Computed values

Mo1 S8 Ti2 V1 (Pmm2, #25)
functional: r2SCAN+rVV10
density of states within about 0.4 eV of the Fermi level: 0.384 states/eV per atom

CrRhAs (P-62m), spins up-up-down
functional: WC
density of states within about 0.2 eV of the Fermi level: 0.700 states/eV per atom
spin polarisation near the Fermi level: -7.65 %
largest spin moment on one atom: 3.072 μB
energy relative to the parallel start: -58.09 meV per Cr atom
experimental value: CrRhAs (P-62m): ordered moment = 2.21 μB (for Cr, 3.5 K, neutron powder diffraction)

Mo1 Nb2 O8 (Cmm2, #35), +1% biaxial strain parallel to (001)
functional: PET-OMAD-S (machine-learned potential)
energy relative to the unstrained cell: 3.614 meV/atom
mean in-plane stress, positive in tension: 4.169 GPa

Eu4 S2 Sn3 Te5 (Cm, #8)
functional: MACE-MPA-0 (machine-learned potential)
remark: without LO-TO splitting
highest zone-center phonon: 187 cm-1

CsCl-type uranium monobismuthide
functional: SevenNet-l3i5 (machine-learned potential)
volume: 28 Å³/atom
experimental value: UBi (Fm-3m): volume = 32.22 Å³/atom (diffraction)

ZnSiPSb (Cc)
functional: DSH
computed band gap: 1.3 eV

C16H24B2P2 (P-1, #2)
functional: rVV10
volume: 9 Å³/atom
experimental value: volume = 9.55 Å³/atom (99 K, diffraction)

Al1 Ga1 Mo4 W2 (P1, #1)
functional: DFT-PBEsol
volume: 15 Å³/atom

Al4 Cu1 Eu2 Pt1 (Amm2, #38)
functional: DFT-r2SCAN
volume: 21 Å³/atom

CrRuP (Pnma), at 7.5 GPa
functional: DFT-HSE06
onset of strong absorption (10 per μm): 1.240 eV
reflectance at 589 nm: 54.62 %
refractive index at 589 nm: 5.022
extinction coefficient at 589 nm: 2.828
refractive index at 193 nm: 1.929
extinction coefficient at 193 nm: 2.024

Al1 As3 In5 N3 (P3m1, #156), +3% [0001]/[11-20] shear strain
functional: DFT-HSE06
computed band gap: 0.0 eV

B4 Nb3 (Immm, #71), +3% [010]/[100] shear strain
functional: DFT (LDA)
density of states within about 0.2 eV of the Fermi level: 0.297 states/eV per atom

quicklime, -3.6% equibiaxial strain in (110), other strain components zero
functional: HLE17
remark: doubtful
electron effective mass: 0.63 m_e
experimental value: unstrained CaO (phase not stated): electron mass = 0.68 m_e (700 to 800 K, polaron, Hall mobility)

Fe1 Mn3 Pd4 (P2/m, #10), -1% biaxial strain parallel to (001)
functional: vdW-DF2
magnetic moment: 1.9 μB/atom

Cu9 Ni3 Pt1 Zn2 (Cm, #8)
functional: PET-OMat-S (machine-learned potential)
bulk modulus: 153 GPa

Hg2 S5 Sn1 Zn2 (C2221, #20)
functional: DFT-r2SCAN
volume: 25 Å³/atom

In1 Mg1 Ni1 Pt1 (F-43m, #216), at 2 GPa
functional: DFT-HSE06
density of states within about 0.2 eV of the Fermi level: 0.360 states/eV per atom
mean Fermi velocity: 9.556 10⁵ m/s

Al2 Ge3 (Fmmm, #69)
functional: DFT-PBEsol
volume: 17 Å³/atom

GaSbSe (Cm), at 2 GPa
functional: r2SCAN+rVV10
electron effective mass: 0.53 m_e

C28H12F4N4O2S2 (P-1, #2), at 2 GPa
functional: HSE06+D3
remark: doubtful
electron effective mass: 1.57 m_e

Bi1 K1 S1 Se1 (Cm, #8)
functional: DFT-r2SCAN
electron effective mass: 0.24 m_e

strontium aluminum niobate (P4/mmm, #123), ε_[001] = -1%, uniaxial
functional: DFT-HSE06
computed smallest direct gap: 2.469 eV
energy relative to the unstrained cell: 0.992 meV/atom
uniaxial stress, positive in tension: -2.484 GPa

Ca4 Ni1 Se5 (R-3m, #166)
functional: DFT-r2SCAN
hole mass (harmonic mean over directions): 0.546 m_e
largest spin moment on one atom: 1.422 μB

Al1 Pt2 Ti1 (Fm-3m, #225)
functional: DFT-PBEsol
formation energy: -0.9 eV/atom